DFT results

iron(II) tungstate (FeWO4) (Pc, No. 7) / r²SCAN+U / volume: 12.6 Å³ per atom [lab value: FeWO4 (P2/c): volume = 11.66 Å³/atom (diffraction)]
Cu3TlSe2 (P-3m1, No. 164) / r²SCANh / volume: 25.4 Å³ per atom
MnCs2O2 (I4/mmm, No. 139) / HSE06 / volume: 28.0 Å³ per atom
Mn7La2O10 (P-1, No. 2) / r²SCAN+U / volume: 13.5 Å³ per atom
TlOsSc2 (Fm-3m, No. 225) / r²SCAN / volume: 19.1 Å³ per atom
AlNdTeO6 (P312, No. 149) / r²SCAN+rVV10 / volume: 12.5 Å³ per atom
Sn2Pt2Ac (P2_1/m, No. 11) / r²SCAN / volume: 23.6 Å³ per atom
BaCsF3 (R-3, No. 148) / r²SCAN / volume: 26.2 Å³ per atom